Calculated properties

crystal  symmetry  case  theory  remark  result  observed
CsCu2BiCl6  #148  -  r²SCAN  -  computed minimum direct band gap 2.301 eV  -
Zn2ZrTiO6  #146  -  rigid-ion Morse (force field)  -  G_Hill 99.18 GPa; E_Hill 254.7 GPa; stiffness matrix element C11 333.1 GPa; stiffness matrix element C12 123.2 GPa; stiffness matrix element C13 130.5 GPa; stiffness matrix element C33 332.7 GPa  -
Pt2Te  #194  -  CHGNet 0.3.0 (machine-learned potential)  -  average volume per atom 20 Å³ per atom  -
BaPt2Au4  I4/mmm  -  r²SCAN  -  average DOS within approximately ±0.2 eV of the Fermi level 0.406 states/eV per atom  -
Sr2CaSe3  #164  -  SCAN  -  computed minimum direct band gap 3.275 eV  -
HfPtSi  #216  at 10 GPa  HSE  -  computed band-gap energy 2.0 eV  -
CsH2I  #59  -  HSE06+BSE  -  electron–hole binding energy of the lowest direct excitonic state 1.060 eV; first bright exciton energy E_X 4.432 eV; refractive index at 589 nm including excitonic effects 1.888  -
TiCoNiAl  Pmmm  -  OFR2  -  ΔH_f -0.5 eV/atom  -
CsRb3Sr2Ca2As4  #42  -  r²SCAN  without LO-TO splitting  highest Γ-point phonon frequency 206 cm-1  -
SrMgIn2  #225  -  GGA-PBEsol  -  polycrystalline longitudinal elastic wave velocity v_l 3.250 km/s; transverse elastic wave velocity in the polycrystal 1.648 km/s; elastic Debye temperature θ_D 184.2 K  -
TaMoSe3Te  #156  -  rVV10  -  average volume per atom 23 Å³ per atom  -
GaAlAsSb  Pmm2  -0.8% biaxial strain in the (001) plane  SG4  -  strain-induced change in total energy 1.030 meV atom⁻¹; mean in-plane normal stress in the tension-positive convention -0.760 GPa  -
Al4NSb3  I-42m  +4.5% uniaxial strain along [110]  MACE-MPA-0 (machine-learned potential)  without LO-TO splitting  highest Γ-point phonon frequency 486 cm-1  -
TaMoCo2  #65  -  r²SCAN-L  -  average DOS within approximately ±0.2 eV of the Fermi level 0.954 states/eV per atom; average v_F 3.864 10⁵ m/s  -
Si5C2Ge2Sn  #160  -  r²SCAN  -  average volume per atom 18 Å³ per atom  -
YCuOTe  P4/nmm  at 5 GPa  Hartree-Fock  without LO-TO splitting  highest Γ-point phonon frequency 518 cm-1  -
CaZnSiTe4  #82  -  SevenNet-0 (machine-learned potential)  -  average volume per atom 34 Å³ per atom  -
La2PSe  #123  on the lattice of La2AsSe  LDA+SOC  -  computed band-gap energy 0.0 eV  -
GaAl7P8  #156  -  HSE  -  computed minimum direct band gap 2.855 eV  -
Au7Ge  #225  -  HSE  -  B_0 134 GPa  -
cadmium monoxide  #87  +3.6% uniaxial strain along [100], other dimensions held  GGA-PBEsol  without LO-TO splitting  highest Γ-point phonon frequency 508 cm-1  unstrained CdO (rocksalt, Fm-3m): highest zone-centre phonon 262 cm⁻¹ (infrared measurements)
alpha-PbO  P4/nmm  +1.6% uniaxial strain along [100], other dimensions held  r²SCAN+SOC  -  computed minimum direct band gap 2.508 eV  unstrained PbO (P4/nmm): smallest direct gap 2.84 eV (300 K, optical absorption)
Mg4P6Sb12S  #217  -  GGA-PBEsol  without LO-TO splitting  highest Γ-point phonon frequency 353 cm-1  -
Ti2S2SeTe  #156  -  DFT-LDA  -  average volume per atom 20 Å³ per atom  -